Calculated properties

1. Cr$_3$B$_4$ in Immm, No. 71: PET-OMat-S (machine-learned potential) cell volume per atom 8.0 Å3/atom; vs experiment: volume 8.20 Å³/atom (diffraction)
2. MnB$_4$ (manganese tetraboride) in Immm, No. 71, (001)-plane biaxial strain: +1.5%, cell clamped out of plane: OFR2 density of electronic states g(E) within roughly 0.2 eV on either side of the Fermi level 0.120 states/eV per atom, spin polarisation near the Fermi level -22.32 %, maximum local spin moment 0.634 μB
3. CuGe$_2$O$_5$ in P-1, No. 2, same cell size and shape as CdGe$_2$O$_5$: PBEsol maximum local spin moment 0.607 μB
4. CSi$_7$ in R-3m, No. 166: WC theoretical energy band gap 0.00 eV
5. CsSrCO$_3$F in P-6m2, No. 187: HSE06 cell volume per atom 17.9 Å3/atom
6. Zr2Nb2CN3 in Imm2: r2SCAN (remark: doubtful: it includes the strain energy of another functional's geometry) E$_f$ -1.10 eV per atom
7. MnCo$_2$B$_4$ in Immm, No. 71: PBEsol K$_0$ 310 GPa
8. PtNi7B4 in Cmm2: PET-OMat-S (machine-learned potential) (remark: without LO-TO splitting) ω$_{max}$(Γ) 533 1/cm